DFT results

compound  symmetry  functional  remark  result  experiment
tin(II) sulfide (SnS)  Pnma  r²SCAN  a coarse k-mesh leaves it low  electronic permittivity ε_el 12.1  electronic permittivity 14 (single crystal, along c, 300 K, oscillator fit to polarised far-infrared reflectivity)
KHgF3 (100) (Pm-3m) deposited on Sr3Ti2O7 (001) (I4/mmm)  -  r2SCAN+rVV10 with HSE06 band edges  -  band offset VBM(KHgF3) − VBM(Sr3Ti2O7) -0.82 eV; band offset CBM(KHgF3) − CBM(Sr3Ti2O7) -2.10 eV  -